We ran PBE+D3(BJ) on a bismuth substitutional on tellurium (Bi<sub>Te</sub>) in hexagonal Ga<sub>2</sub>TeSe (P-6m2, hexagonal) (1 in every 8 substituted) and found that its lattice parameter a is 3.920 Å, its mean dopant-site bond length (CN = 3) is 2.737 Å and its volumetric strain based on volume per atom is -0.336 %.
We ran DFT (PBEsol) on hexagonal SnSiC<sub>2</sub> (P6<sub>3</sub>mc, hexagonal) and found that its lattice parameter a is 3.320 Å and its unit cell dimension c is 10.93 Å.
We ran DFT (r2SCAN) on trigonal AlGa<sub>2</sub>P<sub>2</sub>As (P3m1, trigonal) and found that its lattice parameter a is 3.909 Å and its unit cell dimension c is 9.574 Å.
When an arsenic substitutional on oxygen (As<sub>O</sub>) (next to 5 Mg and 1 Zn) in monoclinic ZnMg<sub>4</sub>O<sub>5</sub> (C2/m, monoclinic) (1 in every 15 substituted) is calculated with DFT (PBEsol), the lattice parameter a is 10.10 Å, the cell parameter along the b axis is 3.117 Å, the unit cell dimension c is 7.541 Å, the mean dopant-site bond length (CN = 6) is 2.392 Å and the volumetric strain based on volume per atom is 8.472 %.
We ran DFT (r2SCAN) on HfTiO4 (P21212) and found that its lattice parameter a is 4.699 Å, its cell parameter along the b axis is 5.081 Å and its unit cell dimension c is 5.624 Å.
We ran PBE+D3(BJ) on WMoS3Se (P3m1) and found that its lattice parameter a is 3.183 Å and its unit cell dimension c is 12.27 Å.
We ran DFT (PBE) on a cadmium substitutional on indium (Cd<sub>In</sub>) (next to 3 As and 1 Sb) in monoclinic Ga<sub>2</sub>In<sub>2</sub>As<sub>3</sub>Sb (Pm, monoclinic) (1 in every 8 substituted) and found that its lattice parameter a is 7.053 Å, its cell parameter along the b axis is 4.215 Å, its unit cell dimension c is 7.543 Å, its mean dopant-site bond length (CN = 4) is 2.699 Å and its volumetric strain based on volume per atom is -0.473 %.
When trigonal Zn<sub>3</sub>STe<sub>2</sub> (P3m1, trigonal) is calculated with DFT (PBEsol), the lattice parameter a is 4.127 Å and the unit cell dimension c is 10.09 Å.
We ran DFT (PBE) on a (100) film of ZrTiSi2 (about 8 Å thick (on the ordered crystal's own axes)) and found that its lattice parameter a is 5.184 Å, its cell parameter along the b axis is 6.771 Å, its ⟨d<sub>NN</sub>⟩ is 2.506 Å and its thickness excluding van der Waals radii is 5.753 Å.
When Bi substituting for La in La2Pt2O7 (Fd-3m) (1 in 8) is calculated with DFT (PBEsol), the lattice parameter a is 10.47 Å, the mean dopant-site bond length (CN = 8) is 2.478 Å and the volumetric strain based on volume per atom is -0.318 %.
We ran DFT (PBE) on a (100)-oriented film of silicon dioxide (~8 Å thick) and found that its lattice parameter a is 5.074 Å, its cell parameter along the b axis is 7.074 Å, its ⟨d<sub>NN</sub>⟩ is 1.638 Å and its thickness excluding van der Waals radii is 4.627 Å.
We ran DFT (r2SCAN) on CuPt-ordered GaInAs<sub>2</sub> (R3m, rhombohedral) and found that its lattice parameter a is 4.163 Å, its unit cell dimension c is 20.48 Å, its crystallographic density D<sub>x</sub> is 5.419 g cm⁻³, its ⟨d<sub>NN</sub>⟩ is 2.502 Å and its shortest interatomic distance is 2.447 Å.
We ran DFT-LDA on Ga4P3N (Amm2) and found that its lattice parameter a is 3.647 Å, its cell parameter along the b axis is 7.325 Å and its unit cell dimension c is 10.31 Å.
When MoReS4 (Pm) is calculated with PBE+D3(BJ), the lattice parameter a is 5.461 Å, the cell parameter along the b axis is 3.115 Å, the unit cell dimension c is 6.273 Å, the crystallographic density D<sub>x</sub> is 6.672 g cm⁻³, the ⟨d<sub>NN</sub>⟩ is 2.386 Å and the conventional unit cell angle β is 106.8 °.
When HfZr3N4 (Imm2) is calculated with DFT (r2SCAN), the lattice parameter a is 3.176 Å, the cell parameter along the b axis is 10.94 Å and the unit cell dimension c is 5.502 Å.
When an aluminum substitutional on cadmium (Al<sub>Cd</sub>) (site 4 of 4) in trigonal Cd<sub>4</sub>S<sub>3</sub>Se (P3m1, trigonal) (1 in every 16 substituted) is calculated with DFT (PBEsol), the lattice parameter a is 4.152 Å, the unit cell dimension c is 13.58 Å, the mean dopant-site bond length (CN = 4) is 2.322 Å and the volumetric strain based on volume per atom is -0.320 %.
When a zirconium substitutional on hafnium (Zr<sub>Hf</sub>) in orthorhombic TiHfSi<sub>2</sub> (Pmn2<sub>1</sub>, orthorhombic) (12.5% Zr substitution) is calculated with DFT (r2SCAN), the lattice parameter a is 3.700 Å, the cell parameter along the b axis is 6.695 Å, the unit cell dimension c is 5.133 Å, the mean dopant-site bond length (CN = 7) is 2.750 Å and the volumetric strain based on volume per atom is 0.302 %.
When orthorhombic Ga<sub>5</sub>AsSb<sub>4</sub> (Imm2, orthorhombic) is calculated with DFT (PBE), the lattice parameter a is 4.338 Å, the cell parameter along the b axis is 21.65 Å, the unit cell dimension c is 6.108 Å, the crystallographic density D<sub>x</sub> is 5.271 g cm⁻³, the ⟨d<sub>NN</sub>⟩ is 2.613 Å and the shortest interatomic distance is 2.506 Å.
We ran DFT (PBEsol) on a germanium substitutional on aluminum (Ge<sub>Al</sub>) in rhombohedral lanthanum aluminum oxide (1 in every 8 substituted) and found that its lattice parameter a is 5.352 Å, its unit cell dimension c is 13.09 Å, its mean dopant-site bond length (CN = 6) is 1.880 Å and its volumetric strain based on volume per atom is 0.315 %.
When trigonal SnGe<sub>2</sub> (P3m1, trigonal) is calculated with DFT (r2SCAN), the lattice parameter a is 4.234 Å and the unit cell dimension c is 10.38 Å.
As measured, MnSO4 (Cmcm) has a = 5.267, b = 8.046, c = 6.848 Å (diffraction, on the paper's own axes). When MnSO4 (Cmcm) is calculated with DFT (PBEsol), the lattice parameter a is 5.279 Å, the cell parameter along the b axis is 8.073 Å and the unit cell dimension c is 6.781 Å.
When trigonal Al<sub>3</sub>Ga<sub>5</sub>As<sub>8</sub> (P3m1, trigonal) is calculated with DFT (PBE), the lattice parameter a is 4.060 Å and the unit cell dimension c is 26.71 Å.
We ran DFT (r2SCAN) on a tin substitutional on gallium (Sn<sub>Ga</sub>) in orthorhombic AlGa<sub>2</sub>N<sub>3</sub> (Imm2, orthorhombic) (25% Sn substitution) and found that its lattice parameter a is 3.200 Å, its cell parameter along the b axis is 9.740 Å, its unit cell dimension c is 4.551 Å, its mean dopant-site bond length (CN = 4) is 2.134 Å and its volumetric strain based on volume per atom is 6.961 %.
When LiSb (P4/mmm) is calculated with DFT (r2SCAN), the lattice parameter a is 3.162 Å and the unit cell dimension c is 4.323 Å.